Simulation summary

## HfAlC₂ in P4/mmm, tetragonal
PET-OMAD-S (machine-learned potential) results
remark: without LO-TO splitting
highest-frequency Γ mode without LO–TO splitting: 687 cm^-1

## Ta2CS in Amm2, +0.8% biaxial strain in the (001) plane
DFT (PBEsol) results
volume: 14 Å³/atom

## ScInO3 in R3c, -1.5% biaxial strain in the (0001) plane
DFT (PBE) results
E(ε) − E(0): 5.614 meV/atom
direction-averaged in-plane stress σ_ip (positive for tension): -4.813 GPa

## Hf₂S₃Se in P3m1, trigonal
PBE+D3(BJ) results
modulus of rigidity (Hill average): 27.88 GPa
Hill-averaged Young's modulus: 67.53 GPa
elastic stiffness coefficient c11: 138.0 GPa
elastic stiffness coefficient c12: 26.19 GPa
elastic stiffness coefficient c13: 8.69 GPa

## TiMoAlC in P3̄m1, trigonal
r2SCAN+rVV10 results
volume: 13 Å³/atom

## Ba₂TiVS₆ in P3̄m1, trigonal, uniaxial ε_[112̄0] = +1.5%, ε_⊥ = 0
PET-OMAD-S (machine-learned potential) results
E(ε) − E(0): 1.220 meV/atom
σ_uniaxial (tensile > 0): 1.185 GPa

## cubic GaSb
DFT (PBE) results
remark: without LO-TO splitting
highest-frequency Γ mode without LO–TO splitting: 211 cm^-1
experiment: highest zone-centre phonon 225.6 cm⁻¹ (zinc blende, Raman scattering)

## Fe₆Co in C2/m, monoclinic, -0.8% isotropic strain within the (001) plane
DFT (PBE) results
magnetic moment per atom: 2.3 μB per atom